Computed values

## NaLi7O4 [P-43m, no. 215]
HSE06@PBE results
calculated largest gap near E_F: 6.051 eV
calculated energy gap between occupied and unoccupied states: 6.051 eV

## InGaSe2 [P-6m2], Pb substituting for In, 25% Pb
LDA results
calculated energy gap between occupied and unoccupied states: 0.000 eV

## GaAlN2 [P3m1, no. 156]
PBEsol results
enthalpy of formation: -1.0 eV per atom

## TiSnSe4 [P3m1, no. 156]
PBE+D3(BJ) results
a: 7.353 angstrom
length of lattice vector c: 11.98 angstrom

## IrCu [P-6m2, no. 187]
PBEsol results
a: 2.652 angstrom
length of lattice vector c: 4.267 angstrom
volumetric mass density: 16.34 g/cm3
average nearest-neighbor distance: 2.626 angstrom
shortest interatomic distance: 2.626 angstrom

## GaAlO3, (100)-oriented slab, approximately 12 Å thick, indexed in the ordered unit cell, with In on the outermost Al sites
PBEsol results
average nearest-neighbor distance: 1.866 angstrom
distance between the outermost atomic planes: 10.47 angstrom
nearest-neighbour separation between a substitutional atom and the host film: 2.077 angstrom

## (11-20) WAlN2 surface [P3m1, no. 156], film thickness 9.0 Å
PBE results
work function φ: 3.6 eV

## Ga3AsN2 [Cmc21, no. 36], neutral F at an interstitial site, 36 atoms per supercell, pure elements as reference
r2SCAN results
defect formation enthalpy ΔH_f: -1.0 eV

## (100) VTaO4 surface [Cmmm, no. 65], film thickness 9.8 Å
PBEsol results
work function φ: 4.2 eV

## Ca2AgSi [Amm2]
PBE results
remark: without LO-TO splitting
highest Γ-point phonon frequency: 240 cm⁻¹

## Ge3Si3N8 [Imm2, no. 44], neutral Si vacancy (4-fold site), 28 atoms per supercell, pure elements as reference
PBE results
defect formation enthalpy ΔH_f: 8.5 eV

## ZrSi2GeO8 [P2/m, no. 10]
PBE results
mean atomic volume: 10 Å³/atom

## (100) LaYV2O8 surface [I-4m2, no. 119], film thickness 10.9 Å
PBE results
calculated smallest direct gap: 3.006 eV

## (001) rock-salt TiC surface [Fm-3m, no. 225], film thickness 13.0 Å
PBEsol results
work function φ: 4.6 eV
lab value: work function 3.8 eV ((001) face, experiment quoted from Oshima et al.)

## W2HfTiO8 [Cmm2, no. 35]
PET-OMat-S (machine-learned potential) results
remark: doubtful: it relaxed to a cell whose proportions differ from the given one's by over 8%
mean atomic volume: 12 Å³/atom

## WSSe [P-3m1, no. 164], two-dimensional (2D) nanosheet, layer count 1
PET-OMat-S+D3(BJ) (machine-learned potential) results
energy of cleavage: 0.6 J/m^2

## MoO3 [P6/mmm]
r2SCAN results
mean atomic volume: 15 Å³/atom
lab value: MoO3 (Pnma): volume 12.69 Å³/atom (diffraction)

## graphite (C) [P63/mmc], Si substituting for C (site 1 of 2), 1 in 36
HSEsol results
remark: doubtful: the step to a band edge, which was taken from another method's bands, may not hold here
calculated energy gap between occupied and unoccupied states: 0.000 eV

## KNa3H4 [Pm-3m]
PET-OMAD-S (machine-learned potential) results
Voigt–Reuss–Hill shear modulus: 15.19 GPa
aggregate Young's modulus Y (VRH): 35.84 GPa
ΔE_mix vs. Fm-3m NaH and Fm-3m KH: 43.02 meV/atom
VRH Poisson's ratio: 0.180
longitudinal wave speed c_L in a polycrystal: 5.200 km/s
polycrystalline transverse sound velocity: 3.250 km/s

## ZnCdIn4Se8 [C2, no. 5]
PET-MAD-S 1.6+D3(BJ) (machine-learned potential) results
enthalpy of formation: -0.7 eV per atom

## (11-20) Pb2SSe surface [R-3m, no. 166], film thickness 4.3 Å
HSE06 results
calculated bandgap: 2.3 eV
lab value: bulk PbS0.5Se0.5 (alloy, Fm-3m): band gap 0.33 eV (300 K)

## silver subfluoride (Ag2F)
PBE results
a: 3.046 angstrom
length of lattice vector c: 5.790 angstrom
volumetric mass density: 8.379 g/cm3
average nearest-neighbor distance: 2.505 angstrom
shortest interatomic distance: 2.505 angstrom
lab value: a = 3, c = 5.73 Å (CdI2 type), density 8.57 g/cm³

## (11-20) δ-WN surface [P-6m2, no. 187], film thickness 9.9 Å
PBEsol results
work function φ: 4.5 eV
lab value: WN (phase not stated): work function 5 eV

## CdZnTe2 [P-4m2, no. 115], neutral Zn-on-Te antisite defect, cell size N_atoms = 32
HSE06 results
remark: doubtful
calculated largest gap near E_F: 0.967 eV
calculated energy gap between occupied and unoccupied states: 0.967 eV